Computed values

When GeSi3O8 (space group Cmmm) (+3% biaxial strain in the (010) plane, other dimensions held) is calculated with HSE06@PBE, the computed min. direct gap is 4.709 eV. We ran HSE06 on B1 magnesium oxide and found that its computed min. direct gap is 6.202 eV. In experiments on MgO (Fm-3m), the band gap is 7.83 eV. When perovskite-type rubidium niobate (space group Amm2) is calculated with PBE, the computed min. direct gap is 3.487 eV. We ran r2SCAN on Si2O3H2 (space group R-3) (+1.2% uniaxial strain along [0001]) and found that its computed min. direct gap is 7.028 eV. When NaPF6 (space group R-3) (on the lattice of NaAsF6) is calculated with PBE0@PBE, the computed min. direct gap is 10.45 eV. When zabuyelite (Li2CO3) (space group C2/c) (+1.6% biaxial strain in the (001) plane) is calculated with rev-vdW-DF2, the computed min. direct gap is 5.032 eV. Experiment gives unstrained Li2CO3 (C2/c) an optical gap of 7.5 eV (roughly, between 7.1 and 7.6 eV by the onset's assumed shape, at 295 K, by reflection electron energy loss spectroscopy). We ran GW (G0W0@PBE) on CuAu-ordered AlGaN2 (space group P-4m2) and found that its computed min. direct gap is 4.068 eV. We ran r2SCAN on cubic silver oxide (+3.6% shear strain between [001] and [110]) and found that its computed min. direct gap is 0.219 eV. In the lab, Ag2O (Pn-3m) shows a band gap of 1.46 eV (p-type). We ran HSE06@PBE on theta-alumina (+1.6% uniaxial strain along [010], other dimensions held) and found that its computed min. direct gap is 6.819 eV. In the lab, unstrained Al2O3 (α, R-3c) shows a band gap of 8.8 eV (300 K). When 2H-aluminum nitride is calculated with GW (G0W0@PBE), the computed min. direct gap is 5.648 eV. In experiments on AlN (P63mc), the band gap is 6.1 eV (wurtzite, 0 K). When wurtzite gallium nitride (-1% uniaxial strain along [1-100]) is calculated with HSE06@PBE, the computed min. direct gap is 2.915 eV. In experiments on unstrained GaN (2H, P63mc), the band gap is 3.4 eV. We ran HSE06@PBE on InSbSe2Te (space group R3m) (+1% biaxial strain in the (0001) plane) (remark: doubtful: the step to a band edge, which was taken from another method's bands, may not hold here) and found that its computed min. direct gap is 0.418 eV. When CuBF4 (space group Cmcm) is calculated with PBE, the computed min. direct gap is 2.205 eV. When InTl2LiF6 (space group Fm-3m) (+2% uniaxial strain along [001], other dimensions held) is calculated with r2SCAN, the computed min. direct gap is 4.561 eV. We ran PBE on SrHF (strontium hydride fluoride) (space group F-43m) (on the lattice of BaHF) and found that its computed min. direct gap is 4.581 eV. When SnSi5C6 (space group Pm) (-1.5% biaxial strain in the (001) plane) is calculated with PBE0@PBE, the computed min. direct gap is 2.498 eV. When a 2D form of Pb3GeSSe2Te is calculated with PBE, the computed min. direct gap is 1.125 eV. When Sn3S5Se (space group P3m1) (-1.5% biaxial strain in the (0001) plane) is calculated with HSE06@PBE, the computed min. direct gap is 1.943 eV. When TiSnS3Se (space group P3m1) (+0.8% biaxial strain in the (0001) plane) is calculated with HSE06 (remark: doubtful: the step to a band edge, which was taken from another method's bands, may not hold here), the computed min. direct gap is 0.921 eV. When Lu2Ge2O5 (space group P-3m1) is calculated with HSE06@PBE, the computed min. direct gap is 1.942 eV. We ran HSE06@PBE on Mg2Zn2STe3 (space group Pm) (+0.8% biaxial strain in the (001) plane) and found that its computed min. direct gap is 1.375 eV. When Zn2SSe (space group P3m1) is calculated with revTPSS, the computed min. direct gap is 1.587 eV. When skutterudite cobalt triantimonide (+1.5% uniaxial strain along [111]) is calculated with r2SCAN, the computed min. direct gap is 0.367 eV. Experiment gives CoSb3 (skutterudite, Im-3) a band gap of 0.04 eV (p-type, low-temperature quantum oscillations, Shubnikov-de Haas). When chalcopyrite copper gallium diselenide (space group I-42d) is calculated with PBEsol+U, the computed min. direct gap is 0.416 eV. In experiments on CuGaSe2 (I-42d), the band gap is 1.65 eV (optical absorption).